- WZ aluminium arsenide: GFN1-xTB (tight binding) volume 21.7 Å³ per atom [measured: AlAs (F-43m): volume 22.67 Å³/atom (diffraction)]
- monoclinic hafnium(IV) oxide [No. 14]: MACE-MPA-0 (machine-learned potential) volume 11.8 Å³ per atom [measured: volume 11.53 Å³/atom (diffraction)]